Computed values

LaNiSb₂ [P4/nmm, no. 129] / HSE06 / volume: 24.3 Å³ per atom
SnTaGe₂ [Pmc2₁, no. 26] / PET-OMat-S (machine-learned potential) (remark: doubtful: it relaxed to a cell whose proportions differ from the given one's by over 8%) / volume: 22.0 Å³ per atom
Rh2CuAl2 [P3m1] / GGA-PBEsol / volume: 14.7 Å³ per atom
CuSn₂ [C2/m, no. 12] / mBEEF / volume: 20.4 Å³ per atom
ScIn [P4/mmm] / r²SCAN+SOC / volume: 22.3 Å³ per atom
LaYMo2N6 [Amm2], -1.5% biaxial strain in the (010) plane / SevenNet-0 (machine-learned potential) / volume: 14.4 Å³ per atom
xenon difluoride (XeF₂) [I4/mmm, no. 139], at 2 GPa / HSE06+D3 / volume: 19.8 Å³ per atom
antimony sulfobromide (SbSBr) [C2/m, no. 12], at 4 GPa / LDA / volume: 23.0 Å³ per atom; vs measured: SbSBr (Pnma) at ambient pressure: volume 26.01 Å³/atom (diffraction)
NaScSe₂ [R-3m, no. 166] / r²SCAN / volume: 23.0 Å³ per atom
ordered GaAs₀.₈₇₅Sb₀.₁₂₅ [P-4m2, no. 115] / r²SCAN / volume: 23.5 Å³ per atom
Nb3W3Ge2Si [P-62m] / MACE-MPA-0 (machine-learned potential) / volume: 15.9 Å³ per atom
YScTa [I4mm, no. 107] / MS-PBEl / volume: 24.3 Å³ per atom